DFT-LDA run on L10 PdFe (P4/mmm) finished: N(E) within ~0.2 eV of E_F = 0.654 states/eV per atom, average Fermi velocity = 4.799 10⁵ m/s, spin polarization ratio near the Fermi energy = -57.11 %, maximum atom-resolved spin moment = 2.874 μ_B; vs measured: ordered moment = 3.01 μB (for Fe, extrapolated from room temperature to 0 K, by neutron diffraction)
PBE+D4 run on Na3As-type Rb3As, +2% biaxial strain in the (0001) plane (remark: doubtful) finished: N(E) within ~0.2 eV of E_F = 0.097 states/eV per atom
AM05 run on NbWSi4 (C2/m), -3% biaxial strain in the (001) plane, other dimensions held finished: N(E) within ~0.2 eV of E_F = 0.257 states/eV per atom
DFT-LDA run on hexagonal close-packed Ti finished: N(E) within ~0.2 eV of E_F = 1.049 states/eV per atom
PBE+D3(BJ) run on orthorhombic ordered Sn0.5Ge0.5 (Pmma) (remark: doubtful) finished: N(E) within ~0.2 eV of E_F = 0.099 states/eV per atom
GGA-PBEsol run on rock-salt ScS finished: N(E) within ~0.2 eV of E_F = 0.504 states/eV per atom, average Fermi velocity = 7.556 10⁵ m/s
LAK run on hexagonal V2NbN3 (P-6m2), on the lattice of Ta2NbN3 (remark: doubtful) finished: N(E) within ~0.2 eV of E_F = 0.095 states/eV per atom
DFT-LDA run on orthorhombic ordered W0.5Mo1.5N (Imm2) finished: N(E) within ~0.2 eV of E_F = 0.542 states/eV per atom
DFT-LDA run on CsCl-type FeAl, +0.8% biaxial strain in the (001) plane finished: N(E) within ~0.2 eV of E_F = 1.025 states/eV per atom, average Fermi velocity = 3.283 10⁵ m/s, spin polarization ratio near the Fermi energy = -73.72 %, maximum atom-resolved spin moment = 0.756 μ_B, ΔE vs. the undeformed cell = 1.502 meV atom⁻¹, average in-plane stress (σ_xx + σ_yy)/2 (tensile > 0) = 2.372 GPa; vs measured: unstrained FeAl (Pm-3m): ordered moment = 0 μB (for Fe)
GGA-PBEsol run on AlB2-type YB2, +1.6% biaxial strain in the (0001) plane finished: N(E) within ~0.2 eV of E_F = 0.319 states/eV per atom, average Fermi velocity = 6.042 10⁵ m/s, ΔE vs. the undeformed cell = 7.310 meV atom⁻¹, average in-plane stress (σ_xx + σ_yy)/2 (tensile > 0) = 6.097 GPa
RPBE run on fluorite-type NiSi2 finished: N(E) within ~0.2 eV of E_F = 0.304 states/eV per atom, average Fermi velocity = 6.863 10⁵ m/s
DFT-LDA run on orthorhombic PbSi3CGe3 (Pmm2) finished: N(E) within ~0.2 eV of E_F = 0.212 states/eV per atom
DFT-LDA run on Cd2SSe (P4/mmm), at 8 GPa finished: N(E) within ~0.2 eV of E_F = 0.154 states/eV per atom, average Fermi velocity = 4.213 10⁵ m/s
RPBE run on monoclinic Ni3Ag2CuSn2 (Pm) finished: N(E) within ~0.2 eV of E_F = 0.493 states/eV per atom
vdW-DF2 run on WSeTe, freestanding sheet, +3% uniaxial strain along a shortest lattice vector finished: N(E) within ~0.2 eV of E_F = 0.182 states/eV per atom, ΔE vs. the undeformed cell = 5.758 meV atom⁻¹, 2D uniaxial stress σ (positive in tension) = 1.756 N/m
TPSS run on hexagonal ScTaBO (P-6m2) finished: N(E) within ~0.2 eV of E_F = 0.234 states/eV per atom
r²SCAN run on rhombohedral ordered Si0.5Ge0.125Sn0.375 (R3m), -1.6% biaxial strain in the (0001) plane finished: N(E) within ~0.2 eV of E_F = 0.177 states/eV per atom
GGA-PBEsol run on tetragonal ordered CdS0.25Se0.75 (P4/mmm) (remark: doubtful) finished: N(E) within ~0.2 eV of E_F = 0.151 states/eV per atom
WC run on Ti2SiGe (Pmmm), +1.5% shear strain between [010] and [001] finished: N(E) within ~0.2 eV of E_F = 0.571 states/eV per atom
r²SCAN run on monoclinic AuIn3Sn4 (C2/m) finished: N(E) within ~0.2 eV of E_F = 0.442 states/eV per atom
DFT-LDA run on orthorhombic MnFePd3Pt3 (Amm2), on the lattice of MnFePd3Ni3 finished: N(E) within ~0.2 eV of E_F = 0.922 states/eV per atom, spin polarization ratio near the Fermi energy = -7.38 %, maximum atom-resolved spin moment = 3.350 μ_B
rVV10 run on trigonal TiNbWN3 (P3m1) finished: N(E) within ~0.2 eV of E_F = 0.424 states/eV per atom
revTPSS run on PbZn2PSb (P4mm) finished: N(E) within ~0.2 eV of E_F = 0.366 states/eV per atom
GGA-PBEsol run on cubic Fe7Co (Im-3m) finished: N(E) within ~0.2 eV of E_F = 0.771 states/eV per atom, spin polarization ratio near the Fermi energy = 28.85 %, maximum atom-resolved spin moment = 2.458 μ_B
GGA-PBEsol run on In2NP (P3m1) finished: N(E) within ~0.2 eV of E_F = 0.129 states/eV per atom
DFT-LDA run on Al4N2PAs (Imm2) (remark: doubtful) finished: N(E) within ~0.2 eV of E_F = 0.024 states/eV per atom
WC run on Nb2CGe MAX phase finished: N(E) within ~0.2 eV of E_F = 0.364 states/eV per atom
GGA-PBE run on cubic AgF (Fm-3m), on the lattice of NaF (remark: doubtful) finished: N(E) within ~0.2 eV of E_F = 0.215 states/eV per atom
r²SCAN run on tetragonal InNaO (P4/mmm) finished: N(E) within ~0.2 eV of E_F = 0.204 states/eV per atom, average Fermi velocity = 5.845 10⁵ m/s
GGA-PBEsol run on cubic Au2AgCu (Fm-3m), on the lattice of Pt2AgCu finished: N(E) within ~0.2 eV of E_F = 0.263 states/eV per atom, average Fermi velocity = 13.05 10⁵ m/s
r²SCAN run on face-centered cubic Pd finished: N(E) within ~0.2 eV of E_F = 2.077 states/eV per atom, average Fermi velocity = 2.879 10⁵ m/s, G_H = 41.23 GPa, modulus of elasticity (Hill average) = 115.2 GPa, elastic tensor component C11 = 216.4 GPa, elastic tensor component C12 = 170.7 GPa; vs measured: shear modulus = 43 GPa (polycrystal, 298 K, coarse-grained, ultrasonic), Young's modulus = 117 GPa (cold worked), C11 = 226.2 GPa (280 K), C12 = 176 GPa (single crystal, 300 K)
SCAN run on cubic Ag (Fm-3m), +3.6% uniaxial strain along [110], other dimensions held (remark: doubtful: the differences between the cells may be largely numerical noise or rounding) finished: N(E) within ~0.2 eV of E_F = 0.273 states/eV per atom, average Fermi velocity = 14.38 10⁵ m/s